{"compound": "W5Mo7", "space_group": "P2/m", "system": "+2% biaxial strain in the (001) plane, other dimensions held", "method": "r2SCAN-L", "theoretical band gap [eV]": 0.00}
{"compound": "C18H10F2N2O4", "space_group": "#14", "system": "under 2 GPa", "method": "rVV10", "cell volume per atom [A^3/atom]": 9.0, "lab value": "C18H10F2N2O4 (P21/c) at ambient pressure: volume = 10.41 Å³/atom (293 K, diffraction)"}